Compound	Space group	Case	Method	Remark	V/N [Å³/atom]	lab value
HfSi₅N₈	I-4	-	GFN1-xTB (tight binding)	-	11.0	-
NiCu	P-6m2	-	DFT (PBEsol)	-	10.8	-
Ga₅CoTb	P4/mmm	-	PET-OMat-S (machine-learned potential)	-	17.5	-
SnCsI₂Br perovskite	P4/mmm	-	MACE-MPA-0 (machine-learned potential)	-	46.7	-
BaCl₂	P-62m	-2% uniaxial strain parallel to [0001]	CHGNet 0.3.0 (machine-learned potential)	-	30.2	unstrained BaCl2 (Fm-3m): volume = 32.95 Å³/atom (diffraction)
Ta2Se5	Cmmm	-	MACE-MPA-0 (machine-learned potential)	-	28.2	-
W5Mo2	I4/mmm	+1.2% biaxial strain in the (001) plane	DFT (PBE)	-	16.3	-
TiWS3Se	P3m1	-0.75% biaxial strain in the (0001) plane	PBE+D3(BJ)	-	18.1	-
Ti₃SiO₈	C2/m	-	DFT (PBEsol)	-	9.7	-
Ba3Ti2SnO9	Pmm2	+0.8% uniaxial strain along [100]	DFT (PBE)	-	13.9	-
brannerite-type V₂CuO₆	C2/m	-	SevenNet-0 (machine-learned potential)	not the ground state	12.8	-
ordered In₀.₅Ga₁.₅O₃	Cm	-	DFT (PBEsol)	-	11.7	-
ZrPCl	P-4m2	external pressure of 2 GPa	DFT (PBEsol)	-	20.4	-
AlScP₂	P3m1	external pressure of 1 GPa	PET-OMat-S (machine-learned potential)	-	23.2	-
ordered SnSe₀.₅Te₀.₅	R-3m	external pressure of 3 GPa	DFT (PBEsol)	-	27.1	-
ScB12	Fm-3m	-	LAK	-	7.8	volume = 7.80 Å³/atom (diffraction)
B₃P₂Sb	Cmc2₁	-	DFT (r2SCAN)	-	13.6	-
AgLi₃Nd₂	R-3m	-	MACE-MPA-0 (machine-learned potential)	-	23.7	-
YSeH	P-6m2	-2.4% uniaxial strain parallel to [11-20]	DFT-LDA	-	15.4	-
KF	Fm-3m	external pressure of 4 GPa	optB88-vdW	-	17.3	KF (Fm-3m) at ambient pressure: volume = 19.11 Å³/atom (diffraction)
In2YAlN4	P3m1	-	PET-OMAD-S (machine-learned potential)	-	14.8	-
In2S3	R-3m	+1.5% biaxial strain in the (0001) plane	r2SCAN+rVV10	-	22.8	unstrained In2S3 (R-3c): volume = 21.83 Å³/atom (diffraction)
ordered Sn₀.₂₅Ge₀.₂₅Si₀.₅O₂	P1	ε_biax = -1.5% in the (001) plane	DFT (r2SCAN)	-	16.3	-
rutile NbO₂	P4₂/mnm	-	DFT (PBEsol)	-	11.6	NbO2 (I41/a): volume = 11.68 Å³/atom (diffraction)
Si2GeO6	C222	+1.6% biaxial strain in the (001) plane	PET-OMat-S (machine-learned potential)	-	15.1	-
In4NPAs2	P1	P1 order with 58% unlike pairs	DFT (r2SCAN)	-	24.1	-
SnPS3	P21/c	-	DFT (PBE)	-	24.3	volume = 22.66 Å³/atom (diffraction)
GaBNAs	P-6m2	external pressure of 1.5 GPa	PBEsol+D3(BJ)	doubtful: it relaxed to a cell whose proportions differ from the given one's by over 8%	15.3	-
ZrCaC₄	P-1	-	DFT (PBE)	-	13.1	-
BiSbTe3	C2/m	-	PBE+D3(BJ)	-	31.7	-
SnWS2Se2	P2/m	-	rev-vdW-DF2	-	22.5	-
PbSi₃Ge₄	P3m1	-	SevenNet-0 (machine-learned potential)	doubtful: it relaxed to a cell whose proportions differ from the given one's by over 8%	24.4	-